tetragonal FeB (I41/amd); r²SCAN; density of electronic states g(E) within roughly 0.2 eV on either side of the Fermi level: 0.562 states/eV per atom; spin polarization ratio near the Fermi energy: -46.82 %; maximum spin magnetic moment on a single atom: 1.658 Bohr magnetons [experiment: FeB (Pnma): ordered moment 1.1 μB (for Fe, 4 K, magnetisation)]
WC-type NbN, (11-20) surface plane, 7.3 Å film; PBE; density of electronic states g(E) within roughly 0.2 eV on either side of the Fermi level: 0.541 states/eV per atom